Calculated properties

[optB86b-vdW] CaCl2-type calcium dibromide(001) surface (Pnnm), 8.6 Å thick film (remark: doubtful: it includes the strain energy of another functional's geometry): E_surf = 0.44 J m⁻²
[GGA-PBE] Ti2NbN3 (Immm), neutral vacancy on the niobium sublattice (VNb), 30-site supercell, all Δμ = 0 relative to the elemental phases: defect formation energy = 1.41 eV
[HSE06@PBE] Al2SeS (R3m): theoretical Eg (direct) = 3.288 eV
[HSE06@PBE] Sn2GeSeTe2 (P3m1): theoretical bandgap energy = 0.54 eV
[GGA-PBEsol] ScAlN2 (R3m), neutral aluminum interstitial (Al(i)), 28-atom supercell (remark: doubtful: the moment doesn't fit the electron count, so bands are partly filled on this k-mesh): total magnetic moment per cell = 0.794 Bohr magnetons, largest on-site spin moment = 0.095 Bohr magnetons
[GGA-PBEsol] Ti3TlN (Pm-3m), neutral vacancy on the thallium sublattice (VTl), 35-site supercell, all Δμ = 0 relative to the elemental phases (remark: doubtful: it includes the strain energy of another functional's geometry): defect formation energy = 2.61 eV
[DFT-LDA] Fe2AsI (P4mm): electronic DOS in a window of about ±0.2 eV centered on the Fermi energy = 0.621 states/eV per atom, mean carrier speed at the Fermi energy = 2.980 10⁵ m/s, spin polarization around the Fermi energy = -10.06 %, largest on-site spin moment = 2.187 Bohr magnetons
[RPBE] ZnSiN2 (P3m1), (11-20) surface, 9.2 Å film (remark: doubtful: it includes the strain energy of another functional's geometry): E_surf = 0.85 J m⁻²
[SevenNet-l3i5 (machine-learned potential)] o-hafnium(IV) oxide (Pca21): cell volume per atom = 11.3 Å^3/atom [experiment: HfO2 (P21/c): volume 11.53 Å³/atom (diffraction)]
[DFT-LDA] nickel, slab cut parallel to the (11-20) plane, thickness ≈ 8 Å, Co substituted for the outermost Ni: net magnetization = 1.03 Bohr magnetons per atom
[r2SCAN meta-GGA] Li6SbAs (R-3m), neutral vacancy on the arsenic sublattice (VAs), 32-atom supercell: largest on-site spin moment = 0.021 Bohr magnetons
[PET-MAD-S 1.6 (machine-learned potential)] Sc2In2AlN5(010) surface (Imm2), 9.2 Å thick film: E_surf = 1.07 J m⁻²
[SevenNet-l3i5 (machine-learned potential)] TaNbC2(11-20) surface (R-3m), 7.8 Å thick film: E_surf = 2.52 J m⁻²
[GGA-PBE] HfSn2STe2Se3, sheet (remark: doubtful: it includes the strain energy of another functional's geometry): mixing energy relative to isostructural HfSn2SSe5 and HfSn2STe5 sheets = 5.463 meV per atom
[WC] FeNi3 (Fm-3m): net magnetization = 1.11 Bohr magnetons per atom [experiment: Fe0.25Ni0.75 (Pm-3m): saturation moment per atom 1.22 μB (single crystal, 300 K, atomically ordered, volume magnetization)]
[RPBE] NbSSe, sheet (remark: doubtful): electronic DOS in a window of about ±0.4 eV centered on the Fermi energy = 0.685 states/eV per atom